We ran MACE-MPA-0+D3(BJ) (machine-learned potential) on monoclinic MgCdZn₂SeS₃ in Cm, monoclinic and found that its ΔEf is -0.9 eV atom⁻¹.
When chalcopyrite CuInS2 in I-42d is calculated with r2SCAN-L, the ΔEf is -0.6 eV atom⁻¹. In experiments on it, the formation enthalpy is -221.7 kJ/mol.
We ran r2SCAN+rVV10 on rhombohedral CsTlZrBr₆ in R3, rhombohedral and found that its ΔEf is -1.8 eV atom⁻¹.
When ZrWSi in P-62m is calculated with HSE06 (remark: doubtful: it includes the strain energy of another functional's geometry), the ΔEf is -0.6 eV atom⁻¹.
We ran r2SCAN on triclinic Si₃GeS₆Se₂ in P1, triclinic (remark: doubtful: it includes the strain energy of another functional's geometry) and found that its ΔEf is -0.6 eV atom⁻¹.
When monoclinic Nb₃VO₁₀ in Pm, monoclinic is calculated with HSE06+D3(BJ), the ΔEf is -2.5 eV atom⁻¹.
When CaCo2Ge2 in I4/mmm is calculated with SevenNet-l3i5 (machine-learned potential), the ΔEf is -0.5 eV atom⁻¹.
When orthorhombic Cd₄S₃Te in Cmmm, orthorhombic is calculated with r2SCAN, the ΔEf is -0.6 eV atom⁻¹.